mBEEF run on As₂O₃ (No. 186), at 12 GPa finished: median optical transition energy E_med = 5.559 eV
r2SCAN+D3(BJ) run on XeF₂ (No. 139), at 4 GPa finished: volume per atom = 17.7 Å³ per atom
PBEsol run on CoRuNi16 (C2/m), on the lattice of CoRuCu16 finished: density of states within about 0.4 eV of the Fermi energy = 1.487 states/eV per atom, spin polarisation of the electronic states near the Fermi level = -55.23 %, largest local spin magnetic moment μ_spin = 1.971 μ_B
r²SCAN run on MoCd₆ (No. 225) finished: isotropic aggregate VP = 3.942 km/s, shear sound speed (polycrystalline) = 2.113 km/s, Debye characteristic temperature from elastic data = 253.2 K
DD-RSH-CAM run on CH₂ClI (No. 33), at 2 GPa finished: calculated direct band gap = 5.359 eV
r²SCAN run on SrBi₂S₄ (No. 160), R3m order with 10% unlike pairs finished: calculated electronic band gap = 0.00 eV
SevenNet-l3i5 (machine-learned potential) run on Hg₅Mg₂Se₇ (No. 166) finished: formation energy = -0.36 eV per atom
GLLB-SC run on NaMg₂AlSeS₃ (No. 8) (remark: doubtful) finished: harmonic average of the effective mass of holes over crystal directions = 2.019 m0
vdW-DF3-opt2 run on ordered ReS₁.₅Se₀.₅ (No. 160) (remark: doubtful: it relaxed to a cell whose proportions differ from the given one's by over 8%) finished: formation energy = -0.34 eV per atom
SevenNet-0 (machine-learned potential) run on W₂RhAl₃ (No. 166) finished: bulk modulus = 203 GPa
r²SCAN run on Ba₂IrO₄ (No. 139) finished: lattice parameter along the a axis = 4.009 Å, cell length c = 13.36 Å, mass per unit volume = 8.211 g/cc, nearest-neighbor distance averaged over all atoms = 2.213 Å, minimum first-shell distance around Ir = 2.005 Å, d_max from Ir to its first coordination shell = 2.061 Å; vs experiment: a = 4.03, c = 13.333 Å (K2NiF4-type layered perovskite, tetragonal)
LDA run on YP (No. 225) finished: density of states within about 0.2 eV of the Fermi energy = 0.118 states/eV per atom
r²SCAN run on BaWO₄ (No. 141) finished: elastic tensor component C33 = 135.9 GPa, elastic tensor component C44 = 14.82 GPa, Poisson's ratio (Hill) = 0.393, isotropic aggregate VP = 3.704 km/s, shear sound speed (polycrystalline) = 1.554 km/s, Debye characteristic temperature from elastic data = 195.0 K
HSEsol run on beta-SnS, +1.6% uniaxial strain along [010], other dimensions held finished: E_onset (α = 10 μm⁻¹) = 1.620 eV, 589 nm reflectivity = 47.10 %, optical constant n at 589 nm = 4.965, extinction coefficient at 589 nm = 1.399, optical constant n at 193 nm = 1.349, extinction coefficient at 193 nm = 2.150; vs experiment: unstrained SnS (orthorhombic): refractive index = 3.6 (single crystal, infrared, extrapolated to zero wavelength, excluding lattice and free-carrier parts, infrared reflection)
r2SCAN+D3(BJ) run on AgSbS₁₆F₆ (No. 15), at 0.5 GPa finished: lattice parameter along the a axis = 17.05 Å, unit cell dimension b = 7.745 Å, cell length c = 15.40 Å, mass per unit volume = 2.864 g/cc, nearest-neighbor distance averaged over all atoms = 2.031 Å, minimum first-shell distance around Sb = 1.891 Å; vs experiment: AgSbS16F6 (C2/c): a = 17.535, b = 7.846, c = 15.675 Å (single crystal, single-crystal X-ray diffraction, on the paper's own axes)
GLLB-SC run on tetragonal SrHfO₃ (No. 140), +1.5% uniaxial strain along [110], other dimensions held finished: calculated direct band gap = 7.132 eV; vs experiment: SrHfO3 (Pnma): band gap = 6.1 eV (film, spectroscopic ellipsometry)